DFT results

Within GGA-PBEsol, MnFe2Ni5 in C222 (biaxial ε∥ = +2%, (001) plane) is found to have an a of 5.021 Å, a lattice parameter b of 7.266 Å, a c-axis length of 4.896 Å, a density of 8.555 g/cm³, an average nearest-neighbor distance ⟨dNN⟩ of 2.431 Å and a shortest Mn–neighbor distance in the first coordination shell of 2.448 Å.

Within GGA-PBEsol, YGa3N4 in Pm-3m is found to have a cell volume per atom of 11 A^3/atom.

calcium fluoride in Fm-3m (under uniaxial strain of +0.75% in the [110] direction) was studied in PBE+D3(BJ), where its cell volume per atom equals 14 A^3/atom. Measurements on unstrained CaF2 (Fm-3m) find a volume of 13.50 Å³/atom (100 K, diffraction).

Within GGA-PBEsol, a two-dimensional crystal of Hf2Sn2TeS3Se4 (+2% equibiaxial in-plane strain) is found to have an electron affinity χ of 5.7 eV.

MnCoPI in P3m1 was studied in PET-OMat-S (machine-learned potential) (remark: without LO-TO splitting), where its ω_max(Γ) equals 330 cm⁻¹.

Within GGA-PBEsol, PbZr3O4F6 in Fm-3m (at 16 GPa) is found to have an a of 10.62 Å, a density of 7.309 g/cm³, an average nearest-neighbor distance ⟨dNN⟩ of 2.128 Å, a shortest O–neighbor distance in the first coordination shell of 2.097 Å, a longest O bond length in the first coordination shell of 2.097 Å and a relative volume change of -7.511 %.

Within GGA-PBEsol, Fe5Rh4Ir in P4/m is found to have a calculated bandgap energy of 0.0 eV.

ordered ZnSe0.5Te0.5 in Pm (biaxial ε∥ = -1.5%, (001) plane) was studied in GGA-PBEsol, where its direction-averaged hole mass mh (harmonic mean) equals 0.201 m_0, its E(ε) − E(0) equals 4.668 meV atom⁻¹ and its mean in-plane stress σ∥ (positive = tensile) equals -1.834 GPa.

Within GGA-PBEsol, LaScS3 in Pnma (-2.25% equibiaxial strain in (010), other strain components zero) is found to have a calculated bandgap energy of 1.6 eV.

Within MACE-MPA-0 (machine-learned potential), Ni2CuSn in Fm-3m is found to have a cell volume per atom of 13 A^3/atom. Experiment gives it a volume of 13.05 Å³/atom (diffraction).

Ga4P3N in P-43m was studied in GGA-PBE, where its E_f equals -0.3 eV per atom.

Within GGA-PBE, stannite-type CZTSe (biaxial ε∥ = +1.2%, (001) plane) is found to have an E(ε) − E(0) of 1.335 meV atom⁻¹ and a mean in-plane stress σ∥ (positive = tensile) of 0.756 GPa.

Within LDA, TaNbO5 in Pmn21 (biaxial ε∥ = -3%, (001) plane) is found to have a longest Nb bond length in the first coordination shell of 2.281 Å and a lattice strain Δd/d0 of the (001) planes of 2.584 %.

CdZn2SeTe2 in Cm was studied in Stillinger-Weber (force field) (remark: without LO-TO splitting), where its ω_max(Γ) equals 306 cm⁻¹.

Within Stillinger-Weber (force field), CdHgSTe in P3m1 (uniaxial ε_[0001] = +1%, ε⊥ = 0) (remark: without LO-TO splitting) is found to have an ω_max(Γ) of 326 cm⁻¹.

Within SevenNet-0 (machine-learned potential), Ca2SbPS6 in Fm-3m is found to have an E_f of -0.6 eV per atom.